DFT results

Calculations on FeB-type LaSi (at 2 GPa) with PBEsol yield an atomic volume of 24 Å^3/atom. In the lab, LaSi (Pnma) at ambient pressure shows a volume of 25.16 Å³/atom (diffraction).
With HSE06@PBE, we obtain for ordered Hf₀.₂₅Zr₀.₇₅O₂ (Amm2) (at 10 GPa) a calculated min. direct gap of 6.281 eV.
Calculations on double perovskite Ba₂FeWO₆ (Fm-3m) with MACE-MPA-0 (machine-learned potential) yield a VRH shear modulus G of 18.95 GPa, a Young's modulus (Voigt–Reuss–Hill average) of 53.87 GPa, an elastic modulus C11 of 115.6 GPa, an elastic modulus C12 of 112.5 GPa, an elastic modulus C44 of 55.95 GPa and a polycrystalline Poisson's ratio ν (Hill average) of 0.421.
Calculations on SOD-MgO (-3% biaxial strain in the (001) plane, other dimensions held) with PBE0 yield a calculated electronic band gap of 5.2 eV. Experiment gives unstrained MgO (phase not stated) a band gap of 7.8 eV (bulk value, approximate).
Calculations on PbSi₂N₄ (P2₁/m) with GLLB-SC yield a calculated electronic band gap of 2.1 eV.
Calculations on Mo4STe7 (Pm) (+2.4% shear strain between [100] and [001]) with PBE0@PBE yield a calculated electronic band gap of 1.6 eV.
Calculations on a sheet of Al2TeSe (+2% biaxial strain in its plane) with PBEsol yield a calculated electronic band gap of 1.7 eV.
Calculations on a two-dimensional (2D) nanosheet of Hf₄PtS₈TeSe (+0.75% biaxial strain in its plane) with PBE yield an ionization energy of 5.2 eV.